DFT results

Task: estimate the PBE result for Ta2O5 (space group Pmmn) (-1.5% biaxial strain in the (001) plane).
Answer: lattice constant a 3.813 Å, lattice constant b 12.93 Å, lattice constant c 3.937 Å, density 7.562 g/cm³, mean distance to the nearest neighbour 1.894 Å and shortest distance from O to its first shell of neighbours 1.851 Å
In the lab, unstrained Ta2O5 (orthorhombic) shows a density of 8.02 g/cm³ (theoretical density).

Task: estimate the r2SCAN result for CdHgS2 (space group Cm) (+0.5% uniaxial strain along [100]).
Answer: lattice constant a 15.50 Å, lattice constant b 4.182 Å, lattice constant c 7.233 Å, density 6.055 g/cm³, mean distance to the nearest neighbour 2.554 Å and shortest distance from Cd to its first shell of neighbours 2.548 Å

Task: estimate the r2SCAN result for LuAlNb2O8 (space group Cm).
Answer: lattice constant a 12.74 Å, lattice constant b 3.865 Å, lattice constant c 6.798 Å, density 5.341 g/cm³, mean distance to the nearest neighbour 1.912 Å and β of the conventional cell 106.7 °

Task: estimate the rev-vdW-DF2 result for hexagonal GeSb4Te7 (space group P-3m1) (-1% biaxial strain in the (0001) plane).
Answer: lattice constant a 4.261 Å, lattice constant c 23.91 Å, density 6.416 g/cm³, mean distance to the nearest neighbour 3.022 Å, shortest distance from Ge to its first shell of neighbours 2.990 Å and longest distance from Ge to its first shell of neighbours 2.990 Å
In experiments on unstrained GeSb4Te7 (trigonal layered 147 phase, P-3m1), a = 4.23, c = 23.82 Å (single crystal, 300 K, powder XRD). In experiments on unstrained GeSb4Te7 (trigonal, P-3m1), the density is 6.503 g/cm³ (calculated from lattice parameters).

Q: What does PBEsol give for InAlN2 (space group P3m1) (+3% uniaxial strain along [0001])?
A: The lattice constant a is 3.290 Å, the lattice constant c is 11.18 Å, the density is 5.384 g/cm³, the mean distance to the nearest neighbour is 1.989 Å, the shortest distance from Al to its first shell of neighbours is 1.893 Å and the longest distance from Al to its first shell of neighbours is 1.989 Å.

Task: estimate the PBE+D3(BJ) result for InGa3SeS3 (space group P3m1) (-3% uniaxial strain along [0001]).
Answer: lattice constant a 3.716 Å, lattice constant c 15.31 Å, density 4.526 g/cm³, mean distance to the nearest neighbour 2.424 Å, shortest distance from In to its first shell of neighbours 2.495 Å and longest distance from In to its first shell of neighbours 2.603 Å

Task: estimate the PBEsol result for TiSiC2 (space group P63mc).
Answer: lattice constant a 3.221 Å, lattice constant c 10.29 Å, density 3.591 g/cm³ and mean distance to the nearest neighbour 1.914 Å

Q: What does PBE give for CdS (space group P63mc)?
A: The lattice constant a is 4.196 Å, the lattice constant c is 27.39 Å, the density is 4.596 g/cm³, the mean distance to the nearest neighbour is 2.568 Å, the shortest distance from Cd to its first shell of neighbours is 2.567 Å and the longest distance from Cd to its first shell of neighbours is 2.570 Å.
Measurements on CdS (wurtzite, P63mc) find a density of 4.84 g/cm³.

Task: estimate the PBE+D3(BJ) result for TlInS3 (space group R3m).
Answer: lattice constant a 3.879 Å, lattice constant c 25.86 Å, density 6.141 g/cm³, mean distance to the nearest neighbour 2.619 Å, shortest distance from Tl to its first shell of neighbours 2.591 Å and longest distance from Tl to its first shell of neighbours 2.924 Å

Task: estimate the PBEsol result for LiAgSe (space group P4/nmm).
Answer: lattice constant a 3.983 Å

Task: estimate the PBEsol result for SrFePt (space group Imma).
Answer: lattice constant a 5.143 Å, lattice constant b 5.675 Å, lattice constant c 7.635 Å, density 10.09 g/cm³, mean distance to the nearest neighbour 2.788 Å and shortest distance from Sr to its first shell of neighbours 3.088 Å

Q: What does PBEsol give for BaSrTi2O6 (space group Fm-3m)?
A: The lattice constant a is 7.885 Å, the density is 5.646 g/cm³, the mean distance to the nearest neighbour is 2.135 Å, the shortest distance from Sr to its first shell of neighbours is 2.788 Å and the longest distance from Sr to its first shell of neighbours is 2.788 Å.

Task: estimate the PBEsol result for CsGaTe2 (space group C2/c) (-1% biaxial strain in the (010) plane).
Answer: lattice constant a 11.71 Å, lattice constant b 11.95 Å, lattice constant c 17.67 Å, density 4.985 g/cm³, mean distance to the nearest neighbour 2.909 Å and shortest distance from Ga to its first shell of neighbours 2.605 Å

Q: What does r2SCAN give for kesterite-type Cu2ZnSnS4?
A: The lattice constant a is 5.413 Å, the lattice constant c is 10.82 Å, the density is 4.604 g/cm³, the mean distance to the nearest neighbour is 2.322 Å, the shortest distance from S to its first shell of neighbours is 2.300 Å and the longest distance from S to its first shell of neighbours is 2.437 Å.
As measured, Cu2ZnSnS4 (I-4) has a = 5.43, c = 10.845 Å (kesterite, 300 K) and a density of 4.404 g/cm³ (single crystal).

Task: estimate the PBE+U result for MgGdP2 (space group I41/amd).
Answer: lattice constant a 3.994 Å and lattice constant c 40.69 Å

Q: What does PBEsol give for CsKSe (space group F-43m)?
A: The lattice constant a is 8.020 Å, the density is 3.232 g/cm³ and the mean distance to the nearest neighbour is 3.473 Å.

Q: What does PBE give for RuPdGe2 (space group P21)?
A: The lattice constant a is 4.885 Å, the lattice constant b is 4.942 Å, the lattice constant c is 5.005 Å, the density is 9.699 g/cm³, the mean distance to the nearest neighbour is 2.507 Å and the β of the conventional cell is 91.53 °.

Q: What does LDA give for Fe2GaAs (space group P21)?
A: The lattice constant a is 4.541 Å, the lattice constant b is 4.540 Å, the lattice constant c is 4.587 Å, the density is 9.008 g/cm³, the mean distance to the nearest neighbour is 2.306 Å and the β of the conventional cell is 92.23 °.

Q: What does PBEsol give for Hf3Ti2NbN6 (space group Amm2) (+3% uniaxial strain along [100])?
A: The lattice constant a is 4.539 Å, the lattice constant b is 4.388 Å, the lattice constant c is 13.16 Å, the density is 10.24 g/cm³, the mean distance to the nearest neighbour is 2.138 Å and the shortest distance from Ti to its first shell of neighbours is 2.127 Å.

Q: What does rev-vdW-DF2 give for Ge2As2Te5 (space group P-3m1) (-1.5% uniaxial strain along [11-20])?
A: The lattice constant a is 4.142 Å, the lattice constant c is 16.79 Å, the density is 6.266 g/cm³, the mean distance to the nearest neighbour is 2.904 Å, the shortest distance from As to its first shell of neighbours is 2.845 Å and the longest distance from As to its first shell of neighbours is 3.025 Å.
Measurements on unstrained Ge2As2Te5 (trigonal, P-3m1) find a = 4.084, c = 17.01 Å and a density of 6.3 g/cm³ (X-ray density).

Task: estimate the PBEsol result for MnFePd3Ni3 (space group P-4m2).
Answer: lattice constant a 3.673 Å, lattice constant c 7.420 Å, density 10.06 g/cm³ and mean distance to the nearest neighbour 2.582 Å

Task: estimate the PBEsol result for a two-dimensional structure of TaSnS4.
Answer: lattice constant a 3.499 Å, lattice constant b 6.427 Å, mean distance to the nearest neighbour 2.479 Å, height between the outermost atoms 2.880 Å, shortest distance from S to its first shell of neighbours 2.448 Å and longest distance from S to its first shell of neighbours 2.629 Å

Task: estimate the PBE+U result for KBaCoO3 (space group Cmce).
Answer: lattice constant a 5.814 Å, lattice constant b 11.69 Å and lattice constant c 12.65 Å

Task: estimate the PBE result for Cr5MnSb3 (space group Imm2).
Answer: lattice constant a 7.925 Å, lattice constant b 11.54 Å and lattice constant c 6.913 Å